Computed values

[r2SCAN+rVV10] RbK3Pt2C4 (space group P3m1): cell volume per atom = 23.9 Å3/atom
[DFT (r2SCAN)] LiBeBO3 (space group No. 2): cell volume per atom = 8.4 Å3/atom; vs lab value: volume = 8.54 Å³/atom (293 K, diffraction)
[DFT (r2SCAN)] Cs2AgAuF8 (space group Fmmm): cell volume per atom = 21.2 Å3/atom
[r2SCAN+rVV10] Ag3FeI6 (silver iron iodide) (space group No. 148): cell volume per atom = 30.6 Å3/atom
[DFT (r2SCAN)] K2CuTaS4 (potassium copper tantalum sulfide) (space group No. 70): cell volume per atom = 26.6 Å3/atom
[r2SCAN+rVV10] MoO2F2 (space group Fmm2): cell volume per atom = 12.6 Å3/atom
[r2SCAN+rVV10] Ba2Sb2Se5 (space group No. 164): cell volume per atom = 30.8 Å3/atom
[DFT (r2SCAN)] intermetallic Pd2CuCd (space group No. 225): cell volume per atom = 15.1 Å3/atom
[DFT (r2SCAN)] Sr4TiRu3O12 (strontium titanium ruthenium oxide) (space group No. 14): cell volume per atom = 12.1 Å3/atom
[r2SCAN+U] Fr2BeVF6 (francium beryllium vanadium fluoride) (space group No. 26): cell volume per atom = 19.8 Å3/atom
[DFT (r2SCAN)] HfCo6 (space group P-6m2): cell volume per atom = 12.2 Å3/atom
[DFT (PBE)] Mg2In2Te5 (magnesium indium telluride) (space group No. 1): cell volume per atom = 36.4 Å3/atom
[r2SCAN+U] TlBiFe2O5 (thallium bismuth iron oxide) (space group No. 123): cell volume per atom = 13.3 Å3/atom
[r2SCAN+U] Ba2Co2O5 (barium cobalt oxide) (space group No. 9): cell volume per atom = 15.7 Å3/atom
[r2SCAN+rVV10] Cs4CdBi2 (space group P42/mnm): cell volume per atom = 53.7 Å3/atom
[DFT (r2SCAN)] Hf3Rh4 (space group R-3): cell volume per atom = 16.6 Å3/atom